First-principles data

* tantalum disulfide, freestanding sheet, under an in-plane biaxial strain of +2%: PET-OMat-S (machine-learned potential) (remark: without LO-TO splitting) highest-frequency Γ mode without LO–TO splitting 387 cm^-1
* tetragonal ScGaAl2N4 (space group P-42m, No. 111), -0.8% biaxial strain parallel to (001): DFT (PBE) strain energy E_s 1.037 meV/atom, mean in-plane stress (negative in compression) -1.658 GPa
* monoclinic CoNi3Si8 (space group C2/m, No. 12), +1% biaxial strain parallel to (100): DFT (PBEsol) electronic density of states near the Fermi level (within about 0.4 eV) 0.209 states/eV per atom, strain energy E_s 2.593 meV/atom, mean in-plane stress (negative in compression) 3.216 GPa
* NbMnIrNi (space group Pmm2), +1% uniaxial strain along [100]: MACE-MPA-0 (machine-learned potential) atomic volume 14 Å³/atom
* rock-salt InN (space group Fm-3m): DFT (PBE) Hill-averaged shear modulus G_H 95.68 GPa, polycrystalline Young's modulus (Hill) 239.5 GPa, stiffness matrix element C11 252.9 GPa, stiffness matrix element C12 114.5 GPa, stiffness matrix element C44 118.9 GPa, Poisson's ratio (Voigt–Reuss–Hill average) 0.252
* hexagonal CdZnSSe (space group P-6m2, No. 187), fixed GeZnSSe cell: PBE+rVV10L calculated smallest direct gap 0.820 eV; vs measured: Cd0.5Zn0.5S0.5Se0.5 (wurtzite, P63mc): band gap = 2.45 eV (film, 300 K, optical transmission)
* rocksalt lead telluride (space group Fm-3m, No. 225): DFT-LDA calculated electronic band gap 0.6 eV; vs measured: band gap = 0.32 eV (298 K)
* rhombohedral InGaPAs (space group R3m, No. 160), +1.5% (0001) biaxial strain, out-of-plane dimension fixed: MACE-MPA-0 (machine-learned potential) lowest zone-center optical phonon frequency (negative if imaginary) 60.34 cm^-1
* rhombohedral ordered Ga0.2Sc0.8N (space group R-3m, No. 166): DFT (PBEsol) atomic volume 11 Å³/atom
* rhombohedral SbGaPAs (space group R3m, No. 160): DFT (PBE) (remark: doubtful: it includes the strain energy of another functional's geometry) ΔE_f 0.1 eV atom⁻¹
* monoclinic AgCu2In (space group Pm, No. 6): PBE+D3(BJ) ΔE_f 0.0 eV atom⁻¹
* Sn3SiO8 (space group R-3): DFT (r2SCAN) calculated smallest direct gap 2.120 eV
* tetragonal ZrAgZnC2 (space group I-4m2, No. 119), -2.4% biaxial strain parallel to (001): DFT (PBE) (remark: without LO-TO splitting) highest-frequency Γ mode without LO–TO splitting 616 cm^-1
* cubic cobalt (space group Fm-3m, No. 225): DFT (PBE) net magnetic moment μ 1.6 Bohr magnetons per atom; vs measured: saturation moment per atom = 1.7 μB (fcc, bulk phase value)
* LiF (space group Fm-3m), at 10 GPa: DFT (r2SCAN) atomic volume 7 Å³/atom; vs measured: LiF (Fm-3m) at ambient pressure: volume = 8.17 Å³/atom (diffraction)
* orthorhombic MoWO5 (space group Pmc2_1, No. 26): DFT (PBEsol) ΔE_f -1.9 eV atom⁻¹
* trigonal VSnS4 (space group P-3m1, No. 164), [1-100] axis strained uniaxially by -2%: DFT-LDA net magnetic moment μ 0.2 Bohr magnetons per atom
* monoclinic La2Ru3Fe3Si4 (space group P2/m, No. 10): MACE-MPA-0 (machine-learned potential) compression modulus 131 GPa
* orthorhombic MgZnSSe (space group Pmm2, No. 25): DFT (PBE) calculated electronic band gap 2.0 eV
* orthorhombic WSnSi (space group Cmcm, No. 63): MACE-MPA-0 (machine-learned potential) (remark: without LO-TO splitting) highest-frequency Γ mode without LO–TO splitting 289 cm^-1
* cubic zinc oxide (space group F-43m, No. 216): PBE0@PBE calculated smallest direct gap 3.072 eV; vs measured: band gap = 3.27 eV (zinc blende)
* rhodochrosite (manganese carbonate) (space group R-3c, No. 167), antiferromagnetic order between adjacent (10-10) planes: DFT (PBE) largest on-site spin moment 4.403 Bohr magnetons, total energy relative to the ferromagnetically initialized calculation -25.39 meV per Mn atom; vs measured: MnCO3 (calcite, R-3c): ordered moment = 5 μB (for Mn)
* tetragonal ordered Sc0.5In0.5N (space group P4/mmm, No. 123), under an applied pressure of 3 GPa: DFT-LDA atomic volume 11 Å³/atom
* monoclinic ordered Cd0.25Zn0.75O (space group Cm, No. 8), +2% biaxial strain parallel to (100): DFT (PBEsol) (remark: doubtful: the gap is so narrow that the bands may be inverted) CBM effective mass 0.07 m₀